crystal	symmetry	system	functional	remark	result	observed
ferroelectric LiNbO3	R3c	-	HSE06@PBE	-	calculated smallest direct gap 5.591 eV	smallest direct gap 3.9 eV (single crystal, 298 K, direct transition)
Pt3Se4Te2 (0 1 0)	C2/m, No. 12	slab thickness = 3.9 Å	PBE	-	work function 5.2 eV	-
W2MoGeSi5	Cm, No. 8	neutral Si vacancy (next to 1 Ge, 1 Mo, 4 Si and 4 W), pure-element reservoirs, 27-atom supercell	PBE	-	defect formation energy 2.5 eV	-
Ag4WO4	I4/mmm, No. 139	-	revTPSS	doubtful: it includes the strain energy of another functional's geometry	energy of formation -0.6 eV/atom	-
AlGa3P4	P-43m	-	PBE	-	lattice constant a 5.505 Å	-
WSiC2	Pmn21	-	r²SCAN	-	density of states within about 0.2 eV of the Fermi level 0.440 states/eV per atom	-
diamond cubic elemental silicon	Fd-3m, No. 227	neutral native Si interstitial, pure-element reservoirs, 54-atom supercell	LDA	doubtful: it includes the strain energy of another functional's geometry	defect formation energy 2.9 eV	-
ordered GaSb0.75P0.25	P-43m, No. 215	-	PBE	-	density 5.095 g/cm³; mean distance to the nearest neighbour 2.542 Å; lattice constant a 6.037 Å; mean distance from Sb to its 4 nearest neighbours 2.667 Å; mean distance from P to its 4 nearest neighbours 2.468 Å	-
rock-salt lithium bromide	-	neutral Li vacancy, in the bromine-rich limit, using a cell of 54 atoms	r²SCAN+D3(BJ)	doubtful: it includes the strain energy of another functional's geometry	defect formation energy 0.8 eV	-
Cd2Zn2SiGeS8	C2/m	Al substituting for Ge, 1 in 4	PBE	-	substitution energy -1.7 eV	-
CuPt-ordered Ga2PAs	R3m	-	HSE06@PBE	-	calculated widest gap near the Fermi level 1.789 eV; calculated gap between filled and empty levels 1.789 eV	Ga2PAs (alloy, F-43m): band gap 2.0 eV (300 K)
Fe2PtPd	Pmmm	(110) surface, 8.8 Å film	PBE	-	work function 4.9 eV	-
YSc2InN4	I-4m2, No. 119	neutral Sc-on-In antisite, calculated in a cell of 32 atoms	PBE	-	mean outward shift of the defect site's first shell of neighbours -0.071 Å; largest shift of a host atom 0.076 Å	-
AgAl	P-6m2, No. 187	-	PET-MAD-S 1.6 (machine-learned potential)	-	volume 17 Å³/atom	AgAl (R-3m): volume 17.18 Å³/atom (diffraction)
Si4Ge3C	P-43m, No. 215	-	PET-OMAD-S (machine-learned potential)	-	highest zone-centre vibration of the computed cell 572.9 cm⁻¹; energy of mixing from SiC and SiGe in the F-43m structure 223.2 meV/atom	-
ordered W0.75Mo0.25Se2	P-6m2, No. 187	-	vdW-DF-cx	-	calculated widest gap near the Fermi level 0.835 eV; calculated gap between filled and empty levels 0.835 eV	-
WPb2 (0001)	P6222, No. 180	slab thickness = 5.1 Å	PBE	-	mean distance to the nearest neighbour 2.760 Å; distance between the film's outermost nuclei 3.421 Å; shortest distance between two atoms 2.760 Å	-
ordered Hf0.75Ti0.25Se2	-	neutral Se-on-Hf antisite in a sheet, pure-element reservoirs, 36-atom supercell	PET-OMat-S (machine-learned potential)	-	defect formation energy 4.9 eV	-
Sn5Si4C3	Cm	-	MACE-MPA-0 (machine-learned potential)	-	energy of formation 0.4 eV/atom	-
LaScSb	I4/mmm, No. 139	neutral Sb vacancy, pure-element reservoirs, 30-atom supercell	PET-MAD-S 1.6 (machine-learned potential)	-	defect formation energy 4.3 eV	-
BaAgBi (11-20)	P63/mmc, No. 194	slab thickness = 9.8 Å	HSE06	-	calculated smallest direct gap 0.853 eV	-
Cu2CdSn	P-6m2	(11-20) surface, 8.4 Å film	PBE	-	mean distance to the nearest neighbour 2.585 Å; distance between the film's outermost nuclei 6.319 Å; shortest distance between two atoms 2.487 Å	-
Al5P2As3	I-4m2	-	PET-MAD-S 1.6+D3(BJ) (machine-learned potential)	without LO-TO splitting	top optical phonon 460 cm-1	-
ordered GaTe0.25Se0.75	P3m1, No. 156	Sb replacing Te, site fraction 1/4	PBE+D3	-	calculated gap between filled and empty levels 0.000 eV	-
theta-aluminum(III) oxide	C2/m, No. 12	-	MACE-MPA-0+D3(BJ) (machine-learned potential)	-	volume 9 Å³/atom	volume 9.37 Å³/atom (diffraction)
hexagonal gallium mononitride	-	-	PBE0@PBE	-	calculated smallest direct gap 3.854 eV	band gap 3.4 eV (hexagonal)
Ba2ZrTaO6	Fm-3m	neutral Ba vacancy, 40-atom cell	PBEsol	doubtful	density of states within about 0.4 eV of the Fermi level 0.145 states/eV per atom	-
GeSiCSn	R3m, No. 160	P replacing C, site fraction 1/7	PBE	-	substitution energy -1.0 eV	-
MoSi2C3 (0 1 0)	Imm2, No. 44	slab thickness = 4.8 Å	PBE	doubtful: it includes the strain energy of another functional's geometry	surface energy 1.6 J/m2	-
CsAlBr4 (cesium aluminum bromide)	Pnma, No. 62	-	HSE06	-	calculated widest gap near the Fermi level 5.455 eV; calculated gap between filled and empty levels 5.455 eV	-
Bi4SeS5	P21/m	-	PBE	doubtful: it includes the strain energy of another functional's geometry	energy of mixing from Bi2Se3 and Bi2S3 in the Pnma structure 0.615 meV/atom	-
ordered Ge0.5Si0.5O2	P21/c, No. 14	-	HSE06@PBE	-	calculated smallest direct gap 4.958 eV	-